Computed values

With HSE06+D3(BJ), we obtain for CS14 (R-3m) (P = 6 GPa) a volume of 19.4 Å³/atom. Measurements on CS14 (R-3m) at ambient pressure find a volume of 25.30 Å³/atom (diffraction).
With HSE06, we obtain for Ca2P2O7 (C2/m) a calculated band gap of 7.18 eV. Measurements on Ca2P2O7 (phase not stated) find an optical gap of 8.3 eV.